Calculated properties

compound	symmetry	method	mean atomic volume [Å3/atom]	measured
NaLiMgC2O6	#146	SevenNet-0 (machine-learned potential)	10.6	-
NaLiTa2O6	#146	PBEsol	11.3	-
Ti2CN	#166	LDA	9.4	-
AgAu	#123	EAM (force field)	16.8	-
TiGe2O6	C2/c	rigid-ion Morse (force field)	12.9	-
Co3Al2Fe	#164	PBE	11.6	-
Bi2Sb2S3Te3	#8	PBE+D3(BJ)	28.3	-
CdSb	#61	r2SCAN	29.4	volume = 28.46 Å³/atom (diffraction)